Computed values

At the PET-OMat-S (machine-learned potential) level, Fe2CoPd (P4/mmm) shows a Voigt–Reuss–Hill shear modulus of 55.86 GPa, a VRH-averaged elastic modulus E of 148.7 GPa, an elastic stiffness constant C11 of 188.3 GPa, an elastic stiffness constant C12 of 93.87 GPa, an elastic stiffness constant C13 of 152.5 GPa and an elastic stiffness constant C33 of 218.4 GPa.
At the MACE-MPA-0 (machine-learned potential) level, HfZrSnO6 (P3m1) shows a compression modulus of 242 GPa.
At the BLYP level, Li3Ag (Fm-3m) (ε_biax = +2.4% in the (001) plane) shows a volume per atom of 17.1 A^3/atom.
According to HSE06@PBE, Ag2SiTeO6 (R3) (ε_biax = +2.4% in the (0001) plane) (remark: doubtful: the step to a band edge, which was taken from another method's bands, may not hold here) has a theoretical bandgap energy of 1.83 eV.
According to GGA-PBE, HfPbO4 (P-4m2) has a minimum optical phonon frequency ω_min at the Γ point (imaginary modes negative) of 68.48 cm^-1.
According to GGA-PBE, ScHfCu2 (Pm) has a DOS within ~0.2 eV of E_F of 0.701 states/eV per atom and a ⟨v_F⟩ of 2.409 10⁵ m/s.
According to B3LYP, Li2TiF6 (P42/mnm) (-1.5% uniaxial strain along [100]) has a theoretical minimum direct energy gap of 6.819 eV.
According to Stillinger-Weber (force field), Cd7S6Se (R3m) (ε_biax = -0.5% in the (0001) plane) has a volume per atom of 25.0 A^3/atom.
At the GGA-PBEsol level, La2Mn3Ir3Ge4 (P2/m) ((001) in-plane biaxial strain of +1.5%, no out-of-plane cell relaxation) (remark: doubtful) shows an E_strain of 7.737 meV/atom.
At the r²SCAN level, Zr3TiO8 (P-43m) shows a volume per atom of 10.9 A^3/atom.
According to MACE-MPA-0 (machine-learned potential), SrMnBi2 (P4/nmm) has a volume per atom of 30.4 A^3/atom. Experiment gives SrMnBi2 (I4/mmm) a volume of 30.32 Å³/atom (diffraction).
At the EAM (force field) level, Al2Co (P4/mmm) (remark: doubtful: the cell's symmetry or starting geometry may have kept it from a lower structure) shows a compression modulus of 97 GPa.
At the GGA-PBEsol level, Mg3ZnO4 (Cmmm) (ε_biax = -3% in the (001) plane) shows a lattice parameter a of 5.791 Å, a length of lattice vector b of 8.197 Å, a lattice parameter c of 3.046 Å, a ρ_calc of 4.646 g cm⁻³, an average nearest-neighbor distance of 2.045 Å and a minimum first-shell distance around Mg of 2.030 Å.
At the RPBE level, Mn2HgCd (Fm-3m) (uniaxial strain ε = +2.4% along [111]) shows a DOS within ~0.2 eV of E_F of 0.557 states/eV per atom, a ⟨v_F⟩ of 4.288 10⁵ m/s and a largest local spin magnetic moment μ_spin of 3.726 Bohr magnetons.
At the PET-OMAD-S (machine-learned potential) level, Zr2CN (R-3m) shows a volume per atom of 12.2 A^3/atom.
According to GGA-PBE, CoPt (Pm-3m) has a DOS within ~0.2 eV of E_F of 1.683 states/eV per atom, a ⟨v_F⟩ of 2.429 10⁵ m/s, a degree of spin polarisation around E_F of -88.29 % and a largest local spin magnetic moment μ_spin of 2.033 Bohr magnetons. Measurements on CoPt (P4/mmm) find an ordered moment of 1.7 μB (for Co, on a powder).
At the r²SCAN level, Al3Ta3N8 (P-6) (remark: doubtful) shows a hole conductivity effective mass (directional harmonic mean) of 1.415 m_e.
According to MACE-MPA-0 (machine-learned potential), TaNbN (Cm) has a formation enthalpy of -0.89 eV per atom.
According to MACE-MPA-0+D3(BJ) (machine-learned potential), LuScAl2O6 (R3) has a volume per atom of 9.9 A^3/atom.
At the r²SCAN level, Cd2ZnTe3 (P3m1) shows a theoretical bandgap energy of 1.19 eV.
According to PET-OMat-S (machine-learned potential), PtCu2 (P-3m1) has a volume per atom of 13.3 A^3/atom.
According to GGA-PBE, In (P6/mmm) has a volume per atom of 28.2 A^3/atom. Experiment gives In (I4/mmm) a volume of 26.02 Å³/atom (diffraction).
According to PBE+D3(BJ), orthorhombic ZnGeN2 (Pna21) has an electron effective mass of 0.17 m_e.
According to r²SCAN, wurtzite GeC (P63mc) (started as wurtzite) has a compression modulus of 190 GPa.
At the GGA-PBEsol level, TaVS5 (P21/m) shows a hole conductivity effective mass (directional harmonic mean) of 1.108 m_e.
According to GGA-PBEsol, a two-dimensional (2D) nanosheet of MoSe2 (biaxial in-plane strain ε = +0.5%) (remark: without LO-TO splitting) has a maximum zone-center phonon frequency (no LO-TO splitting) of 354 cm^-1.
At the HSE06@PBE level, LiInBr2I2 (P2/m) shows a theoretical bandgap energy of 2.23 eV.
At the DFT-LDA level, Hf2GaAl (Cmmm) (+2% biaxial strain in the (010) plane, other dimensions held) shows a DOS within ~0.2 eV of E_F of 0.719 states/eV per atom, an E_strain of 11.54 meV/atom and an avg. in-plane stress (+ = tension) of 5.241 GPa.
At the revTPSS level, tetragonal PbTiO3 (P4mm) (+1.5% biaxial strain in the (001) plane, other dimensions held) shows a hole conductivity effective mass (directional harmonic mean) of 0.502 m_e.
At the r²SCAN level, AuPb2Sn2 (Ccc2) shows a formation enthalpy of -0.01 eV per atom.
At the GGA-PBE level, Mg2Cd3HgTe6 (Cm) (ε_biax = +2% in the (100) plane) shows a lattice parameter a of 19.75 Å, a length of lattice vector b of 4.766 Å, a lattice parameter c of 9.507 Å, a ρ_calc of 5.169 g cm⁻³, an average nearest-neighbor distance of 2.853 Å and a minimum first-shell distance around Te of 2.833 Å.
At the GGA-PBE level, ScPb2BiS6 (Fm-3m) (with the lattice vectors of ScPb2TaS6) shows a theoretical bandgap energy of 0.00 eV.